Computed values

Formula  Symmetry  System  Method  Remark  Result  observed
Al5 Ir1 Ti2  #21  -  rSCAN  -  volume 15.1 Å³ per atom  -
Al2 Ni1  #11  -  HISS  -  volume 13.2 Å³ per atom  -
Bi3 Ga1 In2  #119  lattice fixed to that of In2GaSb3  HSE06 hybrid DFT  -  computed band gap 0.00 eV  -
chalcopyrite beryllium silicon nitride  -  -  GW (G₀W₀@r2SCAN)  -  computed smallest direct gap 5.078 eV  -
Ga1 Ir1 Ru1 V1  #216  pressurized to 1.5 GPa  v2-sregTM  -  net magnetic moment 0.25 μB per atom  -
lonsdaleite germanium  -  +1.5% axial strain in the [1-100] direction  r2SCAN meta-GGA  -  energy relative to the unstrained cell 1.707 meV/atom; uniaxial stress, positive in tension 1.854 GPa  -
Pd1 Ti2 W1  #123  -  DFT (PBEsol)  -  elastic Debye temperature 346.9 K  -
D022 TaNi3  -  (100) biaxial strain, ε = -1.2%  DFT (PBEsol)  -  density of states within about 0.2 eV of the Fermi level 0.377 states/eV per atom; mean Fermi velocity 4.383 10⁵ m/s; energy relative to the unstrained cell 3.378 meV/atom; mean in-plane stress, positive in tension -3.851 GPa  -
Al2 Mo1 Ni1  #99  -  r2SCAN meta-GGA  -  formation energy -0.16 eV per atom  -
Nb1 Ru1 Zr1  #107  lattice fixed to that of TaNbRu  HSE06 hybrid DFT  without LO-TO splitting  highest zone-center phonon frequency 306 cm⁻¹  -
SiSn  I212121  -  r2SCAN meta-GGA  -  shear modulus (Hill average) 41.68 GPa; Young's modulus (Hill average) 102.8 GPa; Poisson's ratio (Hill average) 0.233; Vickers hardness (empirical estimate) 6.294 GPa; longitudinal speed of sound in a polycrystal 5.133 km/s  -
Cd1 Mg1 Se2  #141  -  vdW-DF2  -  computed band gap 0.00 eV  -
bismuth indate (BiInO3)  #33  (010) biaxial strain, ε = +0.5%  PET-OMat-S (machine-learned potential)  without LO-TO splitting  highest zone-center phonon frequency 546 cm⁻¹  -
Ta3C2Si  P63/mmc  -  HSE06 hybrid DFT  -  computed band gap 0.00 eV  -
SrSc2ZrO6  P-3m1  -  r2SCAN meta-GGA  -  elastic constant C13 116.8 GPa; elastic constant C33 260.0 GPa; elastic constant C44 53.78 GPa; Poisson's ratio (Hill average) 0.342; longitudinal speed of sound in a polycrystal 7.121 km/s; transverse speed of sound in a polycrystal 3.492 km/s  -
Cs1 I1 O4  #141  -  SevenNet-0+D3(BJ) (machine-learned potential)  -  volume 22.6 Å³ per atom  Cs1 I1 O4 (Pnma): volume = 21.20 Å³/atom (diffraction)
Ba3 Mg1 O4  #221  -  DFT-LDA  -  formation energy -2.66 eV per atom  -
Au4 In2 La5 Y1  #107  lattice fixed to that of La5YAu4Ag2  HSEsol  -  computed band gap 0.00 eV  -
barium peroxide (BaO2)  #63  -  MGGAC  -  computed band gap 3.37 eV  -
Ir1 Pt3 Si2  #115  -  r2SCAN meta-GGA  -  elastic Debye temperature 338.9 K  -
Ga5 In1 Si2 Sr4  #44  -  r2SCAN meta-GGA  -  density of states within about 0.4 eV of the Fermi level 0.352 states/eV per atom  -
Ca2 O1 Po1  #129  -  DFT (PBEsol)  -  mean electron effective mass 0.31 electron masses  -
α-tin monosulfide  #62  +3% equibiaxial strain in (100), other strain components zero  r2SCAN meta-GGA  -  computed smallest direct gap 1.715 eV  unstrained SnS (orthorhombic layered Pmcn, Pnma): smallest direct gap = 1.29 eV (300 K, polarised photoluminescence)
SrCdCu4O6  Pmm2  -  DFT (PBEsol)  -  density of states within about 0.4 eV of the Fermi level 0.295 states/eV per atom; shear modulus (Hill average) 28.29 GPa; Young's modulus (Hill average) 76.11 GPa; highest zone-centre vibration of the computed cell 611.2 cm⁻¹; Poisson's ratio (Hill average) 0.345; longitudinal speed of sound in a polycrystal 4.423 km/s  -
Zr3TaC  Pm-3m  -  SevenNet-l3i5 (machine-learned potential)  -  lowest optical phonon at the zone centre (negative if imaginary) 70.12 cm⁻¹  -
Ge1 S3 Se3 Zr2  #156  (10-10) biaxial strain, ε = -0.75%  r2SCAN+rVV10  without LO-TO splitting  highest zone-center phonon frequency 345 cm⁻¹  -
Au2 Bi1 Ni3  #187  -  optB88-vdW  -  density of states within about 0.2 eV of the Fermi level 0.837 states/eV per atom  -
Al3 As1 In1 N2 P1  #25  -  DFT (PBEsol)  -  volume 16.4 Å³ per atom  -
Al1 Ca1 Cu1 Y1  #216  -  DFT (PBEsol)  -  lowest optical phonon at the zone centre (negative if imaginary) 74.08 cm⁻¹  -
lithium cadmium borate (LiCdBO3)  #2  -  RPA@r2SCAN  -  formation energy -2.16 eV per atom  -
Pt  Fm-3m  +2.25% biaxial strain in the (111) plane, other dimensions held  PET-OMAD-S (machine-learned potential)  -  energy relative to the unstrained cell 24.27 meV/atom; mean in-plane stress, positive in tension 11.00 GPa  -
Ga2 Ge1 Mg1 N4  #121  -  OFR2  -  mean electron effective mass 0.18 electron masses  -